Calculated properties

compound & symmetry & theory & result & measured \\
\hline
Ca$_{5}$Sn$_{3}$F & #140 & r2SCAN & net spin moment 0.1 μ_B/atom & - \\
KCrS$_{2}$ & #166 & r2SCAN & magnetic transition temperature (MFA) 223 K; T$_{CW}$ 221 K & Curie-Weiss temperature 112 K \\